Computed values

Within SevenNet-l3i5 (machine-learned potential), Hf2GeSiO8 (I-4) is found to have a Voigt–Reuss–Hill shear modulus of 90.09 GPa, an isotropic Young's modulus in the Voigt–Reuss–Hill (VRH) scheme of 238.5 GPa, an elastic tensor component C$_{11}$ of 386.4 GPa, an elastic tensor component C$_{12}$ of 182.8 GPa, an elastic tensor component C$_{13}$ of 147.6 GPa and an elastic tensor component C$_{33}$ of 318.5 GPa. Within MEAM (force field), α-titanium is found to have a Voigt–Reuss–Hill shear modulus of 45.54 GPa, an isotropic Young's modulus in the Voigt–Reuss–Hill (VRH) scheme of 120.0 GPa, an energy relative to the face-centred cubic (fcc) structure of -48.24 meV/atom, a Poisson's ratio (Voigt–Reuss–Hill average) of 0.318, a polycrystalline longitudinal sound velocity of 6.148 km s⁻¹ and a transverse wave speed c$_T$ in a polycrystalline solid of 3.176 km s⁻¹. When it is measured, the shear modulus is 43 GPa (α hcp), the Young's modulus is 116 GPa (α, hcp, annealed), the Poisson's ratio is 0.34 (>99% purity), the longitudinal speed of sound is 6.263 km/s and the transverse speed of sound is 3092 m/s (hcp, polycrystal). IrAuZn2Ge2 (R3m) was studied in PET-OMat-S (machine-learned potential), where its Voigt–Reuss–Hill shear modulus equals 16.85 GPa, its isotropic Young's modulus in the Voigt–Reuss–Hill (VRH) scheme equals 47.75 GPa, its elastic tensor component C$_{11}$ equals 126.9 GPa, its elastic tensor component C$_{12}$ equals 84.76 GPa, its elastic tensor component C$_{13}$ equals 78.96 GPa and its elastic tensor component C$_{33}$ equals 120.9 GPa. lonsdaleite germanium was studied in DFT (PBEsol), where its Voigt–Reuss–Hill shear modulus equals 46.31 GPa, its isotropic Young's modulus in the Voigt–Reuss–Hill (VRH) scheme equals 112.8 GPa, its elastic tensor component C$_{11}$ equals 135.9 GPa, its elastic tensor component C$_{12}$ equals 37.99 GPa, its elastic tensor component C$_{13}$ equals 25.42 GPa and its elastic tensor component C$_{33}$ equals 150.7 GPa. Experiment gives Ge (Fd-3m) a shear modulus of 55 GPa (polycrystal, 298 K) and a Young's modulus of 131.7 GPa (298 K). Ga$_6$P$_2$AsSb$_3$ (Pmm2, orthorhombic) was studied in DFT (r2SCAN), where its Voigt–Reuss–Hill shear modulus equals 41.98 GPa, its isotropic Young's modulus in the Voigt–Reuss–Hill (VRH) scheme equals 103.7 GPa, its Poisson's ratio (Voigt–Reuss–Hill average) equals 0.236, its empirically estimated Vickers hardness equals 6.339 GPa and its polycrystalline longitudinal sound velocity equals 4.856 km s⁻¹. FeCo$_2$Mn$_2$ (I4/mmm, tetragonal) was studied in MACE-MPA-0 (machine-learned potential), where its Voigt–Reuss–Hill shear modulus equals 90.72 GPa, its isotropic Young's modulus in the Voigt–Reuss–Hill (VRH) scheme equals 227.6 GPa, its elastic tensor component C$_{11}$ equals 295.2 GPa, its elastic tensor component C$_{12}$ equals 34.84 GPa, its elastic tensor component C$_{13}$ equals 122.5 GPa and its elastic tensor component C$_{33}$ equals 246.0 GPa. rock-salt rubidium fluoride (Fm$\bar{3}$m, cubic) was studied in DFT (PBE), where its Voigt–Reuss–Hill shear modulus equals 13.30 GPa, its isotropic Young's modulus in the Voigt–Reuss–Hill (VRH) scheme equals 33.91 GPa, its elastic tensor component C$_{11}$ equals 50.15 GPa, its elastic tensor component C$_{12}$ equals 12.62 GPa and its elastic tensor component C$_{44}$ equals 10.53 GPa. In experiments on RbF (Fm-3m), the shear modulus is 12.7 GPa, the Young's modulus is 33.35 GPa (NaCl structure, polycrystal, 298 K, Voigt-Reuss-Hill average of single-crystal constants, from single-crystal elastic constants), the C11 is 55.3 GPa (295 K), the C12 is 14.49 GPa (NaCl type, single crystal, 300 K) and the C44 is 9.25 GPa (NaCl structure, single crystal, 298 K, adiabatic, ultrasonic). WCrCuAl$_5$ (P4/mmm, tetragonal) was studied in SevenNet-l3i5 (machine-learned potential), where its Voigt–Reuss–Hill shear modulus equals 37.58 GPa, its isotropic Young's modulus in the Voigt–Reuss–Hill (VRH) scheme equals 104.4 GPa, its elastic tensor component C$_{11}$ equals 179.0 GPa, its elastic tensor component C$_{12}$ equals 166.5 GPa, its elastic tensor component C$_{13}$ equals 116.6 GPa and its elastic tensor component C$_{33}$ equals 250.1 GPa. LiF (Fm-3m) was studied in PET-MAD-S 1.6 (machine-learned potential), where its Voigt–Reuss–Hill shear modulus equals 52.17 GPa, its isotropic Young's modulus in the Voigt–Reuss–Hill (VRH) scheme equals 125.5 GPa, its elastic tensor component C$_{11}$ equals 124.6 GPa, its elastic tensor component C$_{12}$ equals 43.35 GPa, its elastic tensor component C$_{44}$ equals 61.70 GPa and its Poisson's ratio (Voigt–Reuss–Hill average) equals 0.203. Experiment gives it a shear modulus of 46 GPa (polycrystal, 298 K), a Young's modulus of 118.64 GPa (NaCl structure, polycrystal, 298 K, Voigt-Reuss-Hill average of single-crystal constants, from single-crystal elastic constants), a C11 of 106.8 GPa (300 K), a C12 of 42 GPa (single crystal, 300 K), a C44 of 63.2 GPa (cubic, single crystal, 298 K) and a Poisson's ratio of 0.216 (NaCl structure, polycrystal, 298 K, Voigt-Reuss-Hill average of single-crystal constants, from single-crystal elastic constants). BaCaHf$_2$O$_6$ (P4/mmm, tetragonal) was studied in SevenNet-0 (machine-learned potential), where its Voigt–Reuss–Hill shear modulus equals 89.11 GPa, its isotropic Young's modulus in the Voigt–Reuss–Hill (VRH) scheme equals 226.4 GPa, its elastic tensor component C$_{11}$ equals 324.8 GPa, its elastic tensor component C$_{12}$ equals 90.60 GPa, its elastic tensor component C$_{13}$ equals 82.46 GPa and its elastic tensor component C$_{33}$ equals 319.8 GPa. Within PW91, 3C-aluminum nitride is found to have a Voigt–Reuss–Hill shear modulus of 121.7 GPa, an isotropic Young's modulus in the Voigt–Reuss–Hill (VRH) scheme of 302.3 GPa, an elastic tensor component C$_{11}$ of 284.6 GPa, an elastic tensor component C$_{12}$ of 150.1 GPa and an elastic tensor component C$_{44}$ of 180.9 GPa. As measured, AlN (P63mc) has a shear modulus of 137 GPa (ceramic, 298 K, hot-pressed). As measured, AlN (hexagonal, P63mc) has a Young's modulus of 330 GPa. Within PET-MAD-S 1.6+D3(BJ) (machine-learned potential), InBNP (P3m1, trigonal) is found to have a Voigt–Reuss–Hill shear modulus of 57.10 GPa, an isotropic Young's modulus in the Voigt–Reuss–Hill (VRH) scheme of 150.7 GPa, an elastic tensor component C$_{11}$ of 253.8 GPa, an elastic tensor component C$_{12}$ of 74.77 GPa, an elastic tensor component C$_{13}$ of 60.80 GPa and an elastic tensor component C$_{33}$ of 366.1 GPa. silicon (Ia$\bar{3}$, cubic) was studied in Tersoff (force field), where its Voigt–Reuss–Hill shear modulus equals 41.75 GPa, its isotropic Young's modulus in the Voigt–Reuss–Hill (VRH) scheme equals 109.3 GPa, its relative energy ΔE vs. the lonsdaleite-type polymorph equals 245.3 meV/atom, its Poisson's ratio (Voigt–Reuss–Hill average) equals 0.310, its empirically estimated Vickers hardness equals 6.304 GPa and its polycrystalline longitudinal sound velocity equals 7.715 km s⁻¹. When Si (Fd-3m) is measured, the shear modulus is 66.2 GPa and the longitudinal speed of sound is 9.04 km/s. When Si (cubic, Fd-3m) is measured, the Knoop hardness is 1150 kgf/mm² (298 K). When Si (diamond, Fd-3m) is measured, the Poisson's ratio is 0.27 (single crystal, 300 K). When Si (phase not stated) is measured, the Young's modulus is 160 GPa (polycrystal, microscale structure). gallium arsenide (Fm$\bar{3}$m, cubic) (at the lattice parameters of InAs) was studied in GFN1-xTB (tight binding), where its Voigt–Reuss–Hill shear modulus equals 21.11 GPa, its isotropic Young's modulus in the Voigt–Reuss–Hill (VRH) scheme equals 57.55 GPa, its elastic tensor component C$_{11}$ equals 117.8 GPa, its elastic tensor component C$_{12}$ equals 46.27 GPa, its elastic tensor component C$_{44}$ equals 14.61 GPa and its Poisson's ratio (Voigt–Reuss–Hill average) equals 0.363. Experimentally, unstrained GaAs (F-43m) has a shear modulus of 46.6 GPa and a Young's modulus of 119 GPa (single crystal). Experimentally, unstrained GaAs (sphalerite, F-43m) has a Poisson's ratio of 0.29. Within SevenNet-l3i5 (machine-learned potential), Ru$_2$Ni (P6$_3$/mmc, hexagonal) is found to have a Voigt–Reuss–Hill shear modulus of 80.84 GPa, an isotropic Young's modulus in the Voigt–Reuss–Hill (VRH) scheme of 216.8 GPa, an elastic tensor component C$_{11}$ of 339.2 GPa, an elastic tensor component C$_{12}$ of 197.0 GPa, an elastic tensor component C$_{13}$ of 129.8 GPa and an elastic tensor component C$_{33}$ of 455.9 GPa. Hg2SeS (P-4m2) (on the lattice of Cd2SeS) was studied in PET-MAD-S 1.6+D3(BJ) (machine-learned potential), where its Voigt–Reuss–Hill shear modulus equals 10.08 GPa, its isotropic Young's modulus in the Voigt–Reuss–Hill (VRH) scheme equals 28.67 GPa, its elastic tensor component C$_{11}$ equals 80.80 GPa, its elastic tensor component C$_{12}$ equals 45.69 GPa, its elastic tensor component C$_{13}$ equals 57.93 GPa and its elastic tensor component C$_{33}$ equals 66.95 GPa. Within MACE-MPA-0 (machine-learned potential), W2Mo2Ge3Si5 (Pm) is found to have a Voigt–Reuss–Hill shear modulus of 165.1 GPa and an isotropic Young's modulus in the Voigt–Reuss–Hill (VRH) scheme of 398.5 GPa. Within DFT (PBEsol), zinc-blende cadmium telluride (F$\bar{4}$3m, cubic) is found to have a Voigt–Reuss–Hill shear modulus of 14.08 GPa, an isotropic Young's modulus in the Voigt–Reuss–Hill (VRH) scheme of 37.98 GPa, an elastic tensor component C$_{11}$ of 53.15 GPa, an elastic tensor component C$_{12}$ of 36.10 GPa and an elastic tensor component C$_{44}$ of 19.71 GPa. In experiments on it, the shear modulus is 14.2 GPa, the Young's modulus is 37.3 GPa, the C11 is 53.8 GPa (293 K), the C12 is 36.1 GPa and the C44 is 19.94 GPa (zincblende, 298 K). ZrV$_3$C$_4$ (R$\bar{3}$m, rhombohedral) was studied in PET-MAD-S 1.6 (machine-learned potential), where its Voigt–Reuss–Hill shear modulus equals 169.2 GPa, its isotropic Young's modulus in the Voigt–Reuss–Hill (VRH) scheme equals 410.4 GPa, its elastic tensor component C$_{11}$ equals 447.7 GPa, its elastic tensor component C$_{12}$ equals 120.4 GPa, its elastic tensor component C$_{13}$ equals 143.8 GPa and its elastic tensor component C$_{33}$ equals 429.2 GPa. Within MACE-MPA-0 (machine-learned potential), C15 SrAl$_2$ is found to have a Voigt–Reuss–Hill shear modulus of 35.04 GPa, an isotropic Young's modulus in the Voigt–Reuss–Hill (VRH) scheme of 84.11 GPa, an elastic tensor component C$_{11}$ of 92.91 GPa, an elastic tensor component C$_{12}$ of 23.73 GPa, an elastic tensor component C$_{44}$ of 35.34 GPa and a Poisson's ratio (Voigt–Reuss–Hill average) of 0.200. In$_2$GaAlSe$_6$ (P$\bar{6}$m2, hexagonal) was studied in MACE-MPA-0 (machine-learned potential), where its Voigt–Reuss–Hill shear modulus equals 13.57 GPa, its isotropic Young's modulus in the Voigt–Reuss–Hill (VRH) scheme equals 37.76 GPa, its elastic tensor component C$_{11}$ equals 77.78 GPa, its elastic tensor component C$_{12}$ equals 68.37 GPa, its elastic tensor component C$_{13}$ equals 32.43 GPa and its elastic tensor component C$_{33}$ equals 97.71 GPa. KLaSn2O6 (P4/mmm) was studied in SevenNet-0+D3(BJ) (machine-learned potential), where its Voigt–Reuss–Hill shear modulus equals 75.32 GPa, its isotropic Young's modulus in the Voigt–Reuss–Hill (VRH) scheme equals 192.1 GPa, its elastic tensor component C$_{11}$ equals 252.9 GPa, its elastic tensor component C$_{12}$ equals 72.34 GPa, its elastic tensor component C$_{13}$ equals 89.43 GPa and its elastic tensor component C$_{33}$ equals 275.2 GPa. Within MACE-MPA-0 (machine-learned potential), YScNi$_2$Ga$_{10}$ (Pmmm, orthorhombic) is found to have a Voigt–Reuss–Hill shear modulus of 48.58 GPa, an isotropic Young's modulus in the Voigt–Reuss–Hill (VRH) scheme of 123.0 GPa, a Poisson's ratio (Voigt–Reuss–Hill average) of 0.266, a polycrystalline longitudinal sound velocity of 4.817 km s⁻¹, a transverse wave speed c$_T$ in a polycrystalline solid of 2.718 km s⁻¹ and a Debye temperature from elastic wave velocities of 349.4 K. Within MACE-MPA-0 (machine-learned potential), CaIrO$_2$S (P4/mmm, tetragonal) is found to have a Voigt–Reuss–Hill shear modulus of 49.02 GPa, an isotropic Young's modulus in the Voigt–Reuss–Hill (VRH) scheme of 130.6 GPa, an elastic tensor component C$_{11}$ of 284.3 GPa, an elastic tensor component C$_{12}$ of 122.5 GPa, an elastic tensor component C$_{13}$ of 82.54 GPa and an elastic tensor component C$_{33}$ of 130.1 GPa.